Computed values

| Crystal | Space group | System | Method | Result | measured |
|---|---|---|---|---|---|
| RuSi31 | No. 217 | - | r2SCAN | V/N 20.1 Å³/atom | - |
| Mg2ZnO3 | No. 139 | - | HSE06 | Nv*K* (electrons, HSE06) 1; HSE06 electron effective mass along the lightest direction 0.32 mₑ; HSE06 conduction-band effective mass in the heavy-mass direction 0.33 mₑ; assured electron Fermi-surface complexity factor Nv*K* at the HSE06 level 1; assured m*_DOS,e (HSE06) 0.32 mₑ; minimum direct CB1–CB2 splitting near the CBM (HSE06, up to 5 eV) 4.54 eV | - |
| Sr4AgO6 | No. 2 | - | r2SCAN | surface oxygen vacancy formation energy 1.26 eV | - |
| CaWO4 | No. 60 | - | r2SCAN | E_form -2.84 eV/atom | CaWO4 (I41/a): formation enthalpy = -1645 kJ/mol (298 K, Barin's thermochemical tables) |
| NaLiSc2Te4 | No. 156 | - | r2SCAN+rVV10 | mass density 4.61 g/cc; decomposition energy (negative if stable) 37 meV/atom; atomisation energy per atom 4.01 eV/atom | - |
| CaNiRuB2 | I-4m2 | - | r2SCAN | shear modulus G 72 GPa; Young's modulus (Y) 173 GPa | - |
| Ba3Cu2Sc2O5Te2 | No. 139 | (101) slab | r2SCAN | surface formation energy 0.72 J m-2 | - |
| Be2Si5O12 | No. 5 | - | r2SCAN | mass density 2.68 g/cc; decomposition energy (negative if stable) 27 meV/atom; atomisation energy per atom 6.41 eV/atom | - |
| V3(PO4)2 | No. 212 | neutral vanadium-site vacancy | r2SCAN+U | M_tot(with vacancy) − M_tot(pristine) 2.23 μB | - |
| Sc2Ta2W3Re2 | No. 164 | (10-10) slab | r2SCAN+rVV10 | surface formation energy 3.06 J m-2 | - |
| Ta4Ni2Rh3Ir7 | P-4m2 | - | r2SCAN | shear modulus G 177 GPa; Young's modulus (Y) 447 GPa | - |
| CsNaSr2Ru6As6 | No. 99 | - | r2SCAN+rVV10 | E_form -0.64 eV/atom | - |